When cesium strontium bromide (CsSrBr3) (Pnma, #62) is calculated with AMSET (on r2SCAN's bands), the electron mobility in the photodiode is 11.8 cm²/(V s) and the photodiode hole mobility μh is 0.1 cm²/(V s).
We ran r2SCANh on Mg2Ge3O8 (C2/m) and found that its high-frequency dielectric constant is 3.18, its lowest Γ-point optical vibrational wavenumber is 180 cm^-1 and its highest Γ-point phonon frequency including LO–TO splitting is 798 cm^-1.
We ran r2SCAN meta-GGA on a (20-1) slab of monoclinic TiO and found that its specific surface energy is 1.39 J/m^2.
We ran HSE06 hybrid DFT on gold tantalum oxide (AuTa3O8) (Ibam, #72) and found that its computed energy gap is 2.62 eV.
We ran strained cells' stresses (r2SCAN+rVV10) on Sb2OSe2 (C2/m, #12) and found that its longitudinal elastic constant supplied to AMSET is 56 GPa.
In experiments on Sb4O5Cl2 (P21/c), the density is 5.01 g/cm³. We ran rev-vdW-DF2 on Sb4O5Cl2 (P21/c, #14) and found that its calculated density is 4.84 g cm⁻³ and its decomposition energy ΔEd (compound minus competing phases) is -2 meV/atom.
When intermetallic HfTa6Mo5 (Immm, #71) is calculated with anisotropic Eliashberg theory in r2SCAN, the superconducting transition temperature from anisotropic Eliashberg theory with the r2SCAN functional is 1.0 K.
When Sb2Cl7F3 (C2, #5) is calculated with HSE06 with spin-orbit coupling where it matters, at 300 K, the conduction-band DOS effective mass from HSE06 is 0.80 m_0.
When a (001) slab of RbAg2AsS4 (I222, #23) is calculated with r2SCAN meta-GGA, the specific surface energy is 0.20 J/m^2.
We ran r2SCAN meta-GGA on the (3-2-12) surface of Sr6BiAl(BO3)6 (R-3) and found that its valence band maximum below the vacuum level is 5.27 eV.
When scandium iridium silicide (Sc3IrSi3) (C2/m, #12) is calculated with r2SCAN meta-GGA, the average volume per atom is 17.4 Å³/atom.
When Sr2MnO4 (I4/mmm) is calculated with r2SCAN meta-GGA, the computed Eg (direct) is 1.20 eV.
Experimentally, LiAsO3 (C2/c) has a volume of 11.80 Å³/atom (diffraction). We ran r2SCAN meta-GGA on LiAsO3 (C2/c, #15) and found that its average volume per atom is 11.6 Å³/atom.
Experimentally, La3TaO7 (Cmcm) has a band gap of 4.6 eV (orthorhombic weberite). When weberite-type La3TaO7 (Cmcm, #63) is calculated with HSE06 hybrid DFT, the computed Eg (direct) is 5.21 eV, the computed band gap with SOC is 5.07 eV, the calculated density is 7.16 g cm⁻³ and the decomposition energy ΔEd (compound minus competing phases) is -44 meV/atom.
When ordered CdSnAs1.5P0.5 (C2, #5) is calculated with r2SCAN+rVV10, the net magnetic moment μ is 0.00 μB per atom.
We ran isotropic Eliashberg theory in r2SCAN on BaNb4O6 (P4/mmm) and found that its isotropic Eliashberg Tc (r2SCAN, SOC-corrected where applicable) is 0.0 K.
We ran Meep, on r2SCAN+rVV10 with the gap of HSE06 on half-Heusler TiNiSn (F-43m) and found that its ER of the wire-grid polarizer (WGP) at 193 nm is 23.2 dB and its optical transmission through the wire-grid polarizer (WGP) at 193 nm is 31 %.
When erbium zirconium nitride (Er5Zr3N8) (R-3m, #166) is calculated with r2SCAN meta-GGA, the ρph(300 K) along the best-conducting direction (r2SCAN, SOC-corrected where applicable) is 14.60 μΩ-cm.
When intermetallic Sr3In (P63/m, #176) (gap: HSE06, wavelength: 365, period: 100, width: 30, height: 150) is calculated with PBEsol, with independent particles, the Re(ñ) of the film at 365 nm is 1.22 and the 365 nm k value of the film is 1.99.
When Mg3MoN4 (Pmn21) is calculated with G0W0 from r2SCAN (with r2SCAN's spin-orbit coupling added), the computed direct bandgap Eg,dir (G0W0 with SOC) is 4.78 eV and the computed ΔEg (direct minus fundamental, SOC-corrected G0W0) is 0.06 eV.
We ran r2SCAN meta-GGA on a (101) slab of barium palladium sulfide (BaPd2S4) (P21/m, #11) and found that its specific surface energy is 0.33 J/m^2.
We ran r2SCAN meta-GGA on wurtzite ZnSe (P63mc, #186) and found that its maximum directional lattice thermal conductivity at room temperature from the Boltzmann transport equation with r2SCAN is 17.54 W m-1 K-1.
We ran r2SCAN meta-GGA on a (11-3) slab of alpha-Na2PtO3 (remark: may be polar) and found that its specific surface energy is 1.47 J/m^2.
When ordered Ba0.5Ca0.5Sn (Cmcm, #63) is calculated with Ziman's formula (on r2SCAN's electron-phonon coupling, with PBEsol's spin-orbit correction), the d ln ρe-ph/dT at room temperature (r2SCAN, SOC-corrected where applicable) is 0.344 % per K.